Computed values

crystal & space group & method & remark & result & measured \\
\hline
Hf₆NiSi₂ & P-62m & r2SCAN, from the optical spectrum & - & intraband plasma frequency 3.64 eV & - \\
BaNb₂O₃N₂ & C2/m & r2SCAN+rVV10 & - & lowest Γ-point optical vibrational wavenumber -161 cm-1; ω_max(Γ) with LO–TO splitting 827 cm-1 & - \\
Li₂PtZnGa₂ & P-3m1 & r²SCAN & - & enthalpy of formation -0.49 eV per atom & - \\
Ca2Pt & Fm-3m & r2SCAN+rVV10 & - & mass per unit volume 5.56 g/cm3; signed distance to the hull of all other phases (positive above) 16 meV/atom; E_coh 4.27 eV per atom; DOS at EF 0.21 per eV per atom & - \\
zinc blende NaCl & - & r2SCAN, for one domain at 0 K & - & magnitude of the longitudinal piezoelectric coefficient d33 along c 0.0 pC/N & - \\
ZnIn₂Se₄ & P2₁/m & HSE06+D3 & - & average volume per atom 25.5 A^3/atom & ZnIn2Se4 (I-4): volume 26.60 Å³/atom (diffraction) \\
Tl₂SrO₂ & R-3m & r2SCAN+rVV10 & - & electron band mass 0.28 mₑ & - \\
Pd₅InSb & P4/mmm & PBEsol & - & ρel-ph (T = 300 K, lowest-resistivity direction) 10.75 micro-ohm cm; electrical resistivity anisotropy ratio (max/min) 1.40; phonon-limited electrical resistivity at 77 K from the Ziman formula 2.62 micro-ohm cm; temperature coefficient of resistivity (TCR) due to electron-phonon scattering at 300 K 0.348 % per K; Drude relaxation time at 300 K 32.9 fs; plasma frequency (PBEsol) 3.35 eV & - \\
NaSmSe₂ & R-3m & PBEsol, with HSE06's band energies & - & electron mobility perpendicular to the c axis in a tetragonal, trigonal or hexagonal crystal 55 cm² V⁻¹ s⁻¹; μp in the basal plane of a uniaxial (tetragonal, trigonal or hexagonal) crystal 14 cm² V⁻¹ s⁻¹; relative contribution of acoustic modes to the resistivity of holes, to the nearest 5% 5 %; ambipolar mobility 23 cm² V⁻¹ s⁻¹ & - \\
Ni2TiAl & Fm-3m & PBEsol & - & ρel-ph (T = 300 K, lowest-resistivity direction) 42.09 micro-ohm cm; electrical resistivity anisotropy ratio (max/min) 1.00; phonon-limited electrical resistivity at 77 K from the Ziman formula 7.66 micro-ohm cm; temperature coefficient of resistivity (TCR) due to electron-phonon scattering at 300 K 0.35 % per K; Drude relaxation time at 300 K 6.4 fs; plasma frequency (PBEsol) 4.25 eV & - \\
La₇Lu & Fm-3m & PBEsol, at 300 K with vibrations & - & atomic volume at 300 K with phonon contributions (PBEsol) 33.38 A^3/atom & - \\
Rb2NaY(BO3)2 & P-3m1 & HSE06 & - & enthalpy of formation -2.54 eV per atom & - \\
Cd₂SnSe₄ & I-4 & DD-RSH-CAM with spin-orbit coupling & - & theoretical electronic band gap 1.88 eV & - \\
Bi₂Po₃ & P-3m1 & HSE06 & - & theoretical minimum vertical gap between the valence and conduction bands 0.22 eV & - \\
Al₂WO₆ & P-31m & r2SCAN+rVV10 with independent particles and G0W0's gap, where absorption reaches 1 per μm & by direct transitions alone, 0.45 eV above the indirect gap & optical absorption edge taken at α = 1 μm⁻¹ 4.60 eV & - \\
Pt2InSb & P-3m1 & r²SCAN & - & ρel-ph (T = 300 K, lowest-resistivity direction) 10.69 micro-ohm cm; electrical resistivity anisotropy ratio (max/min) 4.77; phonon-limited resistivity at 77 K from the Ziman formula (r2SCAN) 3.04 micro-ohm cm; temperature coefficient of the phonon-limited resistivity at 300 K in r2SCAN 0.344 % per K; Drude mean free time of electrons at 300 K from the r2SCAN functional 9.9 fs; r2SCAN plasma frequency 5.85 eV & - \\